- Sn in Fm-3m, no spin: r²SCAN volume 27 Å³ per atom [measured: Sn (I41/amd): volume 27.05 Å³/atom (diffraction)]
- D019 AlLa3: r²SCAN volume 31 Å³ per atom
- Cl2OF4 in C2: vdW-DF3-opt2 volume 15 Å³ per atom
- AsF6Rb2Tl in Fm-3m: r2SCAN+rVV10 volume 20 Å³ per atom
- Ge5Te4Br2 in Cm: optB86b-vdW volume 29 Å³ per atom
- LaInSn2 in P4/mmm: r²SCAN volume 27 Å³ per atom
- LiP4Ti3 in R-3m: r²SCAN volume 16 Å³ per atom
- CsS3Sc in P21/c: r²SCAN volume 31 Å³ per atom
- Ag3Bi2LiNa2 in P6/mmm: r2SCAN+rVV10 volume 33 Å³ per atom
- Br4Cu3Ga3Se4 in P-4: r²SCAN volume 25 Å³ per atom
- CaPd2Tl in Fm-3m: r²SCAN volume 20 Å³ per atom
- MgO9Pb3Ta2 in P3m1: r²SCAN volume 13 Å³ per atom
- TlZnMoO4(OH) in P21: r2SCAN+rVV10 volume 15 Å³ per atom
- NaBiTi2O6 (sodium bismuth titanate) in I4mm: r²SCAN volume 13 Å³ per atom
- Br2CoSe in Immm: r2SCAN+rVV10 volume 23 Å³ per atom
- Sr2Cl in P-3m1: r²SCAN volume 38 Å³ per atom
- KTaTe2 in P21/m: r2SCAN+rVV10 volume 28 Å³ per atom
- Cl2KTl in P4/mmm: r2SCAN+rVV10 volume 27 Å³ per atom
- Ag2CdGeSe4 in I-4: r2SCAN+rVV10 volume 26 Å³ per atom
- CsCuI3Tl in Cmcm, spin-unpolarized: r2SCAN+rVV10 volume 40 Å³ per atom
- Zr4RhCu in I422: GGA-PBEsol volume 19 Å³ per atom
- Ir2SSe2Sn in Pm: r2SCAN+rVV10 volume 19 Å³ per atom
- ZrCu2Be3 in R3m: r²SCAN volume 12 Å³ per atom
- BiN2Th2 in I4/mmm: r²SCAN volume 23 Å³ per atom [measured: volume 22.62 Å³/atom (diffraction)]
- B2LiNi2 in I41/amd: r²SCAN volume 9 Å³ per atom
- TlAlMo2O8 (thallium aluminum molybdate) in P-3m1: r²SCAN volume 16 Å³ per atom
- Ca2Se5SnSr2 in C2: r²SCAN volume 29 Å³ per atom
- Ca4Cd3Pd in P4/mmm: r²SCAN volume 26 Å³ per atom
- GaVZr in Cmcm: r²SCAN volume 17 Å³ per atom
- Bi2ClIn in R3m: r²SCAN volume 35 Å³ per atom
- RbTaF6 in R-3: r²SCAN volume 16 Å³ per atom
- Ca2InSbTe4 in Cmmm: r2SCAN+rVV10 volume 32 Å³ per atom